{"formula": "BaCu2Se2", "sg": "#139", "xc": "PBE", "calculated direct band gap [eV]": 0.420, "measured": "BaCu2Se2 (Pnma): band gap 1.63 eV (diffuse reflectance)"}
{"formula": "W3MoSe4Te3S", "sg": "Pm", "case": "+3.38% shear strain between [100] and [010]", "xc": "HSE06", "calculated direct band gap [eV]": 1.249}
{"formula": "CdS", "sg": "#186", "xc": "PBEsol", "calculated direct band gap [eV]": 1.040, "measured": "CdS (zincblende, F-43m): band gap 2.4 eV (300 K, direct)"}
{"formula": "GeSi3", "sg": "Cmcm", "case": "+3% uniaxial strain along [001]", "xc": "GW (G₀W₀@PBEsol)", "calculated direct band gap [eV]": 0.716}
{"formula": "Ba2OTe", "sg": "#156", "case": "at p = 1.5 GPa", "xc": "WC", "calculated direct band gap [eV]": 1.110, "measured": "Ba2OTe (P4/nmm): optical gap 2.93 eV (for light polarised perpendicular to c, at an unstated temperature, by optical absorption, on a thin flake of a single crystal)"}
{"formula": "BaAlBO3F2", "sg": "#190", "xc": "PBEsol", "calculated direct band gap [eV]": 6.449, "measured": "optical gap 7.52 eV (UV absorption edge)"}
{"formula": "AlBP2", "sg": "P-6m2", "xc": "r2SCAN+rVV10", "calculated direct band gap [eV]": 1.222}
{"formula": "8H-ZnS", "xc": "PBE", "calculated direct band gap [eV]": 2.023, "measured": "band gap 3.83 eV (8H)"}
{"formula": "ScAl3O6", "sg": "#146", "case": "+3.6% [0001] uniaxial strain", "xc": "GW (G₀W₀@PBE)", "calculated direct band gap [eV]": 8.225}
{"formula": "As2Te3", "case": "2D form, uniaxial Δa/a0 = +1.5% at fixed transverse dimensions, with a the shortest lattice vector", "xc": "PBE", "calculated direct band gap [eV]": 0.859}
{"formula": "CsGaF4", "sg": "#119", "xc": "PBEsol", "calculated direct band gap [eV]": 5.650}
{"formula": "LaGe2SbTe5", "sg": "#156", "xc": "HSEsol", "calculated direct band gap [eV]": 0.940}
{"formula": "ScInAlN3", "sg": "#156", "case": "biaxially strained by -1% in the (0001) plane", "xc": "MS2", "calculated direct band gap [eV]": 2.555}
{"formula": "GaAl2BN4", "sg": "#187", "case": "at p = 2 GPa", "xc": "PBEsol+D3(BJ)", "calculated direct band gap [eV]": 2.139}
{"formula": "SnGe3Se4", "sg": "#6", "xc": "GW (G₀W₀@PBEsol)", "calculated direct band gap [eV]": 1.119}
{"formula": "cubic perovskite CaTiO3", "xc": "GW (G₀W₀@PBE)", "calculated direct band gap [eV]": 3.845, "measured": "CaTiO3 (orthorhombic perovskite, Pnma): smallest direct gap 3.5 eV (Gamma-Gamma, approximate)"}
{"formula": "tetragonal BaTiO3", "case": "-3% [001] uniaxial strain", "xc": "LDA", "calculated direct band gap [eV]": 2.157, "measured": "unstrained BaTiO3 (P4mm): smallest direct gap 3.05 eV (298 K, optical absorption)"}
{"formula": "CdHg2ZnTe4", "sg": "#25", "xc": "r2SCAN", "calculated direct band gap [eV]": 0.352}
{"formula": "InGaAlP3", "sg": "Cm", "case": "+1.5% biaxial strain in the (100) plane", "xc": "r2SCAN", "calculated direct band gap [eV]": 1.770}
{"formula": "ZnSe", "sg": "#186", "case": "same cell size and shape as MnSe", "xc": "PBE0", "calculated direct band gap [eV]": 2.495, "measured": "unstrained ZnSe (P63mc): band gap 2.87 eV (single crystal, 15 K, optical transmission)"}
{"formula": "GeSiO4", "sg": "F-43m", "xc": "HSE06@PBE", "calculated direct band gap [eV]": 6.004}
{"formula": "GeBiSbTe4", "case": "2D form, uniaxially strained by +1.5% along a shortest lattice vector", "xc": "LDA", "calculated direct band gap [eV]": 0.467}
{"formula": "K2LiBiCl6", "sg": "#123", "xc": "HSE06@PBE", "calculated direct band gap [eV]": 2.170}
{"formula": "HfTiO4", "sg": "#47", "case": "sheared by +4.5% between the [100] and [001] axes", "xc": "PBE", "calculated direct band gap [eV]": 1.891}